First-principles data

* GaAlSe3 [Cc, No. 9]: PET-OMat-S (machine-learned potential) K_0 22 GPa
* wurtzite InSb [P63mc], (10-10) surface, 8.1 Å film: LAK computed direct gap E_g,dir 1.044 eV [lab value: bulk InSb (sphalerite, F-43m): band gap 0.17 eV (300 K, direct)]
* wurtzite HgS [P6_3mc, No. 186], indium-for-mercury substitution, substituted fraction x = 1/18: DFT-PBE computed HOMO-LUMO energy gap ΔE_HL 0.000 eV
* PbSiGe2 [P-4m2], B substituting for Si, 1 in 8: DFT-PBE D(E) averaged from about 0.4 eV below to about 0.4 eV above E_F 0.162 states/eV per atom
* IrSbTe [Pca21], (100) surface, 9.6 Å film: PET-OMAD-S+D3(BJ) (machine-learned potential) E_surf 1.7 J/m²
* NiSnSb2 [R3m, No. 160], (11-20) surface plane, t_film = 4.2 Å: DFT-PBEsol E_surf 0.6 J/m²
* gamma-TiCu: PET-OMAD-S (machine-learned potential) cell volume per atom 14 Å³/atom [lab value: volume 14.22 Å³/atom (diffraction)]
* rutile GeO2 [P42/mnm], (100) surface, 4.4 Å film: DFT-PBEsol ⟨d_NN⟩ 1.833 Å, film thickness (nucleus to nucleus) 4.130 Å, shortest interatomic contact 1.830 Å